According to PBEsol, tetragonal K2RbFrOCl2 (I4mm, no. 107) has a G_H of 7.00 GPa, a Hill Young's modulus E_H of 18.37 GPa, an elastic modulus C11 of 38.33 GPa, an elastic modulus C12 of 8.09 GPa and an elastic modulus C13 of 6.83 GPa.
At the PET-MAD-S 1.6 (machine-learned potential) level, LaYCu2In6 (Amm2) shows a cell volume per atom of 23 Å³ per atom.
At the HSE12s level, tetragonal AgAuSc (I4mm, no. 107) shows a bulk modulus B_0 of 107 GPa.
In the lab, Bi2O3 (phase not stated) shows a band gap of 2.8 eV (n-type). According to GW (G0W0 from r2SCAN), HP-bismuth oxide (P31c, no. 159) (biaxial ε_∥ = +1.6%, (0001) plane) has a computed energy band gap of 2.5 eV.
At the PBEsol level, tetragonal Al6P5As (P-4m2, no. 115) (uniaxial strain ε = +1.6% along [001]) (remark: without LO-TO splitting) shows a highest phonon wavenumber at q = 0 (without LO–TO splitting) of 473 cm-1.
At the PBEsol level, tetragonal NiCuMoTi3 (I4/mmm, no. 139) (biaxial ε_∥ = +1%, (110) plane) shows a cell volume per atom of 14 Å³ per atom.
At the PET-OMat-S (machine-learned potential) level, tetragonal SnIn2Hf (I-4m2, no. 119) shows a lowest zone-centre optic mode frequency (negative when imaginary) of 65.44 cm-1.
Measurements on ZnTe (F-43m) find a volume of 28.22 Å³/atom (diffraction). At the LDA level, ZnTe (F-43m) shows a cell volume per atom of 27 Å³ per atom.
At the r2SCAN level, trigonal Ga2In4As3Sb3 (P3m1, no. 156) (remark: without LO-TO splitting) shows a highest phonon wavenumber at q = 0 (without LO–TO splitting) of 246 cm-1.
At the r2SCAN level, rhombohedral Al3B4N7 (R3m, no. 160) (external pressure of 5 GPa) shows a volumetric strain of -1.758 %.
At the HSE06 level, tetragonal La2SrTe2F4 (I4/mmm, no. 139) shows a density ρ of 6.077 g cm⁻³, a mean nearest-neighbour (NN) spacing of 2.716 Å, a lattice parameter a of 4.233 Å, a lattice constant c of 21.25 Å and an avg. NN distance at the Te site (9 neighbors) of 3.386 Å.
At the r2SCAN level, tetragonal hafnium titanate (I41/amd, no. 141) shows an elastic modulus C33 of 387.0 GPa, an elastic modulus C44 of 20.28 GPa, a Poisson's ratio from the Hill-averaged bulk and shear moduli of 0.395, an isotropic aggregate V_P of 6.476 km s⁻¹, a speed of sound (shear waves, polycrystal) of 2.703 km s⁻¹ and a Debye temperature from elastic constants of 396.9 K.